Calculated properties

TaCo2Al5 in I4/mmm, at 6 GPa / optB86b-vdW / cell volume per atom: 13.1 Å³/atom
δ-TiH2 in Fm-3m, no. 225, -1% strain applied along the [110] axis / LAK / cell volume per atom: 7.3 Å³/atom; vs observed: unstrained TiH2 (Fm-3m): volume = 7.42 Å³/atom (diffraction)
Mg4LaGa3 in P4/mmm, no. 123 / PBEsol / heat of formation: -0.33 eV per atom
Pb2CdS2Se in Imm2, +0.75% shear strain between [001] and [100] / HSE06 / theoretical bandgap energy: 1.03 eV
ordered Al2Zr0.5Ti0.5O5 in Amm2, no. 38 / rigid-ion Morse (force field) / lowest optical phonon frequency at Γ (imaginary shown as negative): 100.0 cm-1
TaPt2Ni in I-4m2, no. 119 / PBEsol / cell volume per atom: 14.3 Å³/atom
Ba2PbBr3I3 in P3, no. 143 / r2SCAN / heat of formation: -1.99 eV per atom
Mg5CoS6 in C2/m, no. 12 / r2SCAN / volumetric mass density: 3.026 g/cm^3 / ⟨dNN⟩: 2.541 Å / unit-cell parameter a: 6.305 Å / length of lattice vector b: 10.92 Å / unit-cell edge length c: 6.302 Å / β (conventional cell): 109.5 °